Simulation summary

crystal & space group & case & method & remark & result & experiment \\
\hline
SrNdCrO$_4$ & I4mm & (107) face & r2SCAN meta-GGA & may be polar & γ$_{surf}$ 1.58 J/m² & - \\
gadolinium chromate(V) zircon & - & - & r2SCAN meta-GGA & the magnetic order is undecided & largest local moment 6.89 μ_B; saturation magnetisation μ_0M_s 0.14 T; Fermi-level spin polarization magnitude 100 %; ferromagnetic stabilization energy relative to the lowest competing magnetic order 0.0 meV per magnetic atom & ordered moment = 6.8 μB (for Gd, 2 K, neutron powder diffraction), saturation moment per atom = 1.312 μB (powder, 4 K, SQUID magnetometry at 9 T) \\
NbF$_4$ (niobium(IV) fluoride) & I4/mmm & (001) face & r2SCAN meta-GGA & - & γ$_{surf}$ 0.11 J/m² & - \\
FeIrBr$_6$ & P$\bar{3}$1c & - & r2SCAN+rVV10 & - & total magnetic moment per atom 0.00 μB per atom & - \\